| crystal | space group | system | method | remark | result | expt. |
|---|---|---|---|---|---|---|
| Heusler AlCu2Sc | - | - | RPBE | - | a-axis lattice constant 6.276 Å | a = 6.199 Å |
| polar orthorhombic (Pca21) HfO2 with Al on 6.25% of the cation sites and V on 6.25% of the cation sites | - | stress-free, one quasi-random Hf28Al2V2O64 cell | r²SCAN+rVV10 | not checked against measurements | unit-cell parameter a 5.290 Å; b 4.962 Å; unit-cell edge c 5.027 Å | - |
| polar orthorhombic (Pca21) ZrO2 with Y on 6.25% of the cation sites and compensating vacancies on 1.56% of the O sites | - | (001) film at +1% biaxial strain, one quasi-random Zr30Y2O63 cell | r2SCAN | not checked against measurements | unit-cell parameter a 5.349 Å; b 5.138 Å; unit-cell edge c 5.096 Å | - |
| Ca/Hf co-substituted wurtzite Al0.75Sc0.25N with cation-site fractions of 8.33% Ca and 8.33% Hf | - | σ = 0, single SQS configuration, Al28Sc12Hf4Ca4N48 | r2SCAN | not checked against measurements | unit-cell parameter a 3.335 Å; unit-cell edge c 5.041 Å | - |
| polar orthorhombic (Pca21) ZrO2 with Ba on 3.12% of the cation sites and compensating vacancies on 1.56% of the O sites | - | (001) film at -3% biaxial strain, one quasi-random Zr31BaO63 cell | LDA | not checked against measurements | unit-cell parameter a 5.075 Å; b 4.867 Å; unit-cell edge c 5.169 Å | - |
| wurtzite GaN doped with 4.17% La on the cation sites | - | σ = 0, single SQS configuration, Ga46La2N48 | PBEsol | not checked against measurements | unit-cell parameter a 3.215 Å; unit-cell edge c 5.227 Å | - |
| Gd-substituted polar orthorhombic Hf0.5Zr0.5O2 with Gd on 6.25% of cation sites and 1.56% of the O sites vacant to compensate it | - | (111) thin film under +1% biaxial strain, one quasirandom Hf15Zr15Gd2O63 supercell | PBEsol | not checked against measurements | unit-cell parameter a 5.276 Å; b 5.075 Å; unit-cell edge c 5.108 Å | - |
| polar orthorhombic (Pca21) ZrO2 with Ba on 9.38% of the cation sites and compensating vacancies on 4.69% of the O sites | - | stress-free, one quasi-random Zr29Ba3O61 cell | PBEsol | not checked against measurements; the polar phase is strongly distorted | unit-cell parameter a 5.275 Å; b 5.114 Å; unit-cell edge c 5.170 Å | - |
| Zn/Ti co-substituted wurtzite AlN with cation-site fractions of 16.7% Zn and 16.7% Ti | - | (0001) thin film under +1% biaxial strain, one quasirandom Al32Zn8Ti8N48 supercell | r2SCAN | not checked against measurements | unit-cell parameter a 3.200 Å; unit-cell edge c 4.997 Å | - |
| polar orthorhombic ZrO2 (space group Pca2_1) with 3.12% of the cations replaced by Gd and 3.12% by Nb | - | σ = 0, single SQS configuration, Zr30GdNbO64 | PBEsol | not checked against measurements | unit-cell parameter a 5.263 Å; b 5.057 Å; unit-cell edge c 5.078 Å | - |
| rutile-phase TiO2 with 1 substitutional Si on the Ti sublattice per 8-formula-unit supercell | - | (101) film coherently strained to SnO2, space group P1, axes of the ideal rutile cell | r²SCAN+rVV10 | not checked against measurements | cell parameter a 4.762 Å; lattice constant b 4.747 Å; cell parameter along the c axis 2.886 Å; formula unit volume V_fu 32.56 Å^3; largest deviation of α, β or γ from 90° 3.6 deg | - |
| rutile-type TiO2 with 2 substitutional Er on the Ti sublattice and 1 vacancy on the O sublattice per 8-formula-unit cell | - | most stable arrangement identified, unstressed, Imm2 (No. 44), ideal rutile frame with a ≤ b | PBEsol | not checked against measurements | cell parameter a 4.735 Å; lattice constant b 4.735 Å; cell parameter along the c axis 3.115 Å; formula unit volume V_fu 34.74 Å^3; largest deviation of α, β or γ from 90° 5.8 deg | - |
| Be-doped rock-salt MgO (2 Be replacing Mg in 16 formula units) | - | one quasi-random cell, (001) film clamped to the lattice of NbN, space group P1, pseudocubic axes a ≤ b | r²SCAN+rVV10 | not checked against measurements | cell parameter a 4.399 Å; lattice constant b 4.416 Å; cell parameter along the c axis 4.026 Å; formula unit volume V_fu 19.55 Å^3; largest deviation of α, β or γ from 90° 0.7 deg | - |
| Sc-doped zinc-blende GaN (33.3% of cations replaced) | - | σ = 0, single SQS configuration, Ga32Sc16N48 | r2SCAN | - | unit-cell parameter a 4.624 Å | - |
| wurtzite GaN doped with 8.33% Y on the cation sites | - | σ = 0, single SQS configuration, Ga44Y4N48 | r2SCAN | not checked against measurements | unit-cell parameter a 3.239 Å; unit-cell edge c 5.222 Å | - |
| polar orthorhombic (Pca21) ZrO2 | - | (101) film at -2% biaxial strain | LDA | not checked against measurements | unit-cell parameter a 5.215 Å; b 4.916 Å; unit-cell edge c 5.022 Å | - |
| sphalerite-structure GaN:(Zn,Ti) with 4.17 at.% Zn and 4.17 at.% Ti relative to all cations | - | σ = 0, single SQS configuration, Ga44Zn2Ti2N48 | r²SCAN+rVV10 | not checked against measurements | unit-cell parameter a 4.498 Å | - |
| CsCl-type RhSc | - | - | RPBE | - | a-axis lattice constant 3.257 Å | a = 3.206 Å (experimental lattice constant quoted from earlier work) |
| rutile-phase TiO2 with 1 substitutional Si on the Ti sublattice per 8-formula-unit supercell | - | (001) film, -2% biaxial strain, space group C2/m, ideal rutile axes with a ≤ b | PBEsol | not checked against measurements | cell parameter a 4.460 Å; lattice constant b 4.460 Å; cell parameter along the c axis 2.953 Å; formula unit volume V_fu 29.36 Å^3; largest deviation of α, β or γ from 90° 0.3 deg | - |
| Ca/Ti co-substituted wurtzite AlN with cation-site fractions of 8.33% Ca and 8.33% Ti | - | (0001) thin film under +1% biaxial strain, one quasirandom Al40Ca4Ti4N48 supercell | r2SCAN | not checked against measurements | unit-cell parameter a 3.216 Å; unit-cell edge c 4.988 Å | - |
| zinc blende GaN with La on 16.7% of the cation sites | - | stress-free, one quasi-random Ga40La8N48 cell | PBEsol | not checked against measurements | unit-cell parameter a 4.662 Å | - |
| α-WB | I41/amd | - | r2SCAN | - | a-axis lattice constant 3.129 Å; unit-cell edge length c 16.898 Å | a = 3.115, c = 16.92 Å (α-MoB type, tetragonal) |
| rutile-phase TiO2 with 1 substitutional Sn on the Ti sublattice per 8-formula-unit supercell | - | (101) film coherently strained to MoO2, space group P1, axes of the ideal rutile cell | LDA | not checked against measurements; for one orientation of the dopants | cell parameter a 4.593 Å; lattice constant b 4.814 Å; cell parameter along the c axis 2.926 Å; formula unit volume V_fu 32.32 Å^3; largest deviation of α, β or γ from 90° 2.4 deg | - |
| rocksalt GaN with O on 6.25% of the anion sites and compensating vacancies on 2.08% of the cation sites | - | no applied stress or strain, modeled with a Ga47N45O3 cell | r2SCAN | not checked against measurements | unit-cell parameter a 4.218 Å | - |
| rs-Ga0.75Sc0.25N with 33.3 cation% Al | - | σ = 0, single SQS configuration, Ga20Al16Sc12N48 | LDA | - | unit-cell parameter a 4.204 Å | - |
| rutile-phase TiO2 with 1 substitutional Hf on the Ti sublattice per 8-formula-unit supercell | - | (110) epi layer, fully strained to SnO2, sp. gr. Cm, ideal rutile cell setting, a ≤ b | LDA | not checked against measurements; functionals give different space groups; for one orientation of the dopants | cell parameter a 4.572 Å; lattice constant b 4.572 Å; cell parameter along the c axis 3.192 Å; formula unit volume V_fu 33.27 Å^3; largest deviation of α, β or γ from 90° 4.3 deg | - |
| rutile-phase TiO2 with 1 substitutional Ge on the Ti sublattice per 8-formula-unit supercell | - | (101) film coherently strained to SnO2, space group P1, axes of the ideal rutile cell | r²SCAN+rVV10 | not checked against measurements | cell parameter a 4.736 Å; lattice constant b 4.747 Å; cell parameter along the c axis 2.923 Å; formula unit volume V_fu 32.79 Å^3; largest deviation of α, β or γ from 90° 3.8 deg | - |
| wurtzite ZnO doped with 50% Mg on the cation sites | - | σ = 0, single SQS configuration, Zn24Mg24O48 | LDA | not checked against measurements | unit-cell parameter a 3.215 Å; unit-cell edge c 5.093 Å | - |
| zinc oxide (ZnO) | No. 186 | wurtzite phase | r2SCAN | - | a-axis lattice constant 3.240 Å; unit-cell edge length c 5.217 Å | - |
| L21 AlNi2Zr | - | - | r2SCAN | the lattice has imaginary phonons at 295 K in one or more functionals | a-axis lattice constant 6.084 Å | a = 6.12 Å |
| rock-salt GaN co-doped with 16.7 at.% Ca and 8.33 at.% Ta (cation basis) | - | σ = 0, single SQS configuration, Ga36Ca8Ta4N48 | LDA | not checked against measurements | unit-cell parameter a 4.389 Å | - |
| BGe3Ta5 | No. 193 | - | r2SCAN | - | a-axis lattice constant 7.687 Å; unit-cell edge length c 5.325 Å | - |